First-principles data

trigonal SnGe₅ [P3m1, No. 156], at a pressure of 3 GPa
functional: r²SCAN
lowest q = 0 optical phonon frequency ν_opt (minus sign if imaginary): 46.66 1/cm

tetragonal Au₃Mg₂Ca [P4/mmm, No. 123]
functional: r²SCAN
volume per atom: 19.5 A^3/atom

MgHgSn2P4 [I-4], +0.8% uniaxial strain along [001]
functional: PBEsol
volume per atom: 24.9 A^3/atom

rhombohedral EuOH [R-3m, No. 166], -1.5% (0001) biaxial strain
functional: PBEsol
unit-cell parameter a: 3.760 Å
c-axis length: 19.00 Å
volumetric mass density: 7.239 g/cc
⟨d_NN⟩: 2.282 Å
minimum first-shell distance around O: 2.243 Å
longest O bond length in the first coordination shell: 2.366 Å

triclinic ordered Zr₀.₅Ti₀.₅Se₂ [P-1, No. 2]
functional: HISS
volume per atom: 22.5 A^3/atom
experiment: Zr0.5Ti0.5Se2 (P2/m): volume = 23.13 Å³/atom (diffraction)

orthorhombic VTa₂B₄ [Immm, No. 71]
functional: r²SCAN
remark: without LO-TO splitting
maximum zone-center phonon frequency (no LO-TO splitting): 930 1/cm

Y3PdAg2 [P4/mmm]
functional: PBEsol
bulk elastic modulus: 83 GPa

orthorhombic ordered TiGe₀.₅Si₀.₅ [Pmma, No. 51]
functional: HSE06
electronic DOS in a window of about ±0.2 eV centered on the Fermi energy: 0.242 states/eV per atom

stibnite antimony trisulfide, +2% [001] uniaxial strain
functional: PET-MAD-S 1.6+D3(BJ) (machine-learned potential)
lowest q = 0 optical phonon frequency ν_opt (minus sign if imaginary): 27.03 1/cm

MgFeF6 [R-3], +2.4% biaxial strain in the (0001) plane
functional: PBEsol+U
magnetic moment per atom: 0.50 μB per atom

tetragonal PtMn₂Ge [P4/mmm, No. 123]
functional: HSE06
lowest q = 0 optical phonon frequency ν_opt (minus sign if imaginary): 86.07 1/cm

monoclinic BiSc₃Se₄Cl₄ [Cm, No. 8]
functional: r2SCAN+D3(BJ)
mean nearest-neighbour (NN) distance of bismuth for a coordination number of 6: 2.863 Å
mean nearest-neighbour (NN) distance of scandium for a coordination number of 6: 2.642 Å

trigonal Ti₂VSiC₄ [P3m1, No. 156], -0.5% [11-20] uniaxial strain
functional: PET-OMat-S (machine-learned potential)
lowest q = 0 optical phonon frequency ν_opt (minus sign if imaginary): 95.49 1/cm

rhombohedral ordered In₀.₂Ga₀.₈P₀.₄As₀.₆ [R3m, No. 160]
functional: GFN1-xTB (tight binding)
bulk elastic modulus: 64 GPa

trigonal Au₂GeSTe₂ [P3m1, No. 156], same cell size and shape as In₂GeSTe₂
functional: MGGAC
remark: doubtful: a control may not isolate what it is meant to, or may not be quite as described
electronic DOS in a window of about ±0.2 eV centered on the Fermi energy: 0.511 states/eV per atom

hexagonal SnCdSr [P6₃mc, No. 186]
functional: r²SCAN
electronic DOS in a window of about ±0.2 eV centered on the Fermi energy: 0.061 states/eV per atom

trigonal ordered MoSe₁.₂₅Te₀.₇₅ [P3m1, No. 156]
functional: optB86b-vdW
heat of formation: -0.50 eV per atom

cubic ordered Ba₀.₇₅Sr₀.₂₅Mg [Im-3m, No. 229]
functional: HSE06
volume per atom: 41.0 A^3/atom

tetragonal MoGe [P4/nmm, No. 129]
functional: HSE06
lowest q = 0 optical phonon frequency ν_opt (minus sign if imaginary): 171.5 1/cm

TaPtGa [F-43m], +2% uniaxial strain along [110]
functional: PET-OMAD-S (machine-learned potential)
volume per atom: 18.1 A^3/atom

trigonal ordered In₀.₂₅Al₀.₇₅P [P3m1, No. 156]
functional: rSCAN
remark: doubtful: it includes the strain energy of another functional's geometry
heat of formation: -0.65 eV per atom

tetragonal RuY₂Si [P4/mmm, No. 123]
functional: MACE-MPA-0 (machine-learned potential)
lowest q = 0 optical phonon frequency ν_opt (minus sign if imaginary): 51.47 1/cm

orthorhombic GaRu₃Sc₂ [Cmmm, No. 65], same cell size and shape as Sc₂Ru₃Sn
functional: r²SCAN
ρ(300 K): 23.2 μΩ cm

rhombohedral VZrHfN₂ [R3m, No. 160]
functional: MS0
electronic DOS in a window of about ±0.2 eV centered on the Fermi energy: 0.450 states/eV per atom